Computed values

* BN (F4̄3m), on the r2SCAN+rVV10 structure: r²SCAN (remark: of the electrons alone, at long wavelengths) refractive index 2.11, birefringence 0.000; vs experimental value: refractive index = 2.117 (zincblende, visible range); BN (hexagonal layered (hBN), P63/mmc): size of the birefringence = 0.9 (single crystal, at 250 nm, optically negative, imaging spectroscopic ellipsometry)
* chalcopyrite ZnSiAs₂: r²SCAN+D3 (remark: of the electrons alone, at long wavelengths) refractive index 3.30, birefringence 0.0316; vs experimental value: refractive index = 3.1 (experimental value quoted from a compilation)
* zircon-type ZrSiO₄, on the r2SCAN structure: r²SCAN with independent particles and r²SCAN's gap, at long wavelengths refractive index 1.97, birefringence 0.0631; vs experimental value: refractive index = 1.926 (zircon, at 589 nm, natural mineral), size of the birefringence = 0.059 (zircon, at 589 nm, high type)
* alpha-Li₃BO₃: revPBE+D3 (remark: of the electrons alone, at long wavelengths) refractive index 1.63, birefringence 0.0752
* tetragonal BaO₂ (I4/mmm): BLYP (remark: of the electrons alone, at long wavelengths) refractive index 1.84, birefringence 0.0603; vs experimental value: refractive index = 1.85 (at 589 nm, greatest principal value)
* BaTm2ZnO5 (Pnma): HSE06 (remark: of the electrons alone, at long wavelengths) refractive index 1.99, birefringence 0.0124
* BaHo2ZnO5 (Pnma), on the r2SCAN+D4 structure: r²SCAN (remark: of the electrons alone, at long wavelengths) refractive index 2.05, birefringence 0.0200
* layered perovskite Nb₂Sr₂O₇ (Cmc2₁): LDA (remark: of the electrons alone, at long wavelengths) refractive index 2.21, birefringence 0.133; vs experimental value: refractive index = 2.17 (at 589 nm, greatest principal value)
* Be₂BO₄H (Pbca): PBE0 (remark: of the electrons alone, at long wavelengths) refractive index 1.57, birefringence 0.0727; vs experimental value: refractive index = 1.587 (hambergite, at 589 nm, mean of principal indices), size of the birefringence = 0.072 (hambergite, single crystal, at 589 nm, natural mineral)
* CaTa2O6 (Pnma), on the r2SCAN structure: PBEsol (remark: on the structure from r²SCAN, of the electrons alone, at long wavelengths) refractive index 2.23, birefringence 0.210
* perovskite MgKF₃ (Pm3̄m): PBE0 (remark: of the electrons alone, at long wavelengths) refractive index 1.41, birefringence 0.000; vs experimental value: refractive index = 1.392 (at 589 nm)
* B1 RbF: r²SCAN (remark: of the electrons alone, at long wavelengths) refractive index 1.43, birefringence 0.000; vs experimental value: refractive index = 1.394 (at 750 nm)
* baryte (BaSO₄): LDA (remark: of the electrons alone, at long wavelengths) refractive index 1.73, birefringence 0.0188; vs experimental value: refractive index = 1.65 (powder, average over directions), size of the birefringence = 0.012 (barytes, at 589 nm, gamma minus alpha)
* CdCl2-type NiI2 (R-3m), on the r2SCAN+rVV10 structure: HSE06 (remark: on the structure from r²SCAN+rVV10, of the electrons alone, at long wavelengths) refractive index 2.37, birefringence 0.322
* CuSr₂O₂Br₂ (I4/mmm), on the r2SCAN+rVV10 structure: r²SCAN+rVV10 with independent particles and HSE06's gap, at long wavelengths refractive index 2.01, birefringence 0.227
* TiBa₂Ge₂O₈ (Cmm2): HSEsol (remark: of the electrons alone, at long wavelengths) refractive index 1.78, birefringence 0.0146